Calculations on orthorhombic Ba$_{2}$ZnS$_{3}$ (#62) ((001) biaxial strain, ε = +1.6%) with GW (G₀W₀@r²SCAN) yield a calculated band-gap energy of 3.24 eV. Experiment gives unstrained Ba2ZnS3 (Pnma) a band gap of 3.18 eV (powder, optical absorption spectrum).
Calculations on triclinic C$_{13}$H$_{6}$S$_{12}$ (#2) (P = 0.5 GPa) with HSE06+D3 yield a calculated band-gap energy of 1.72 eV.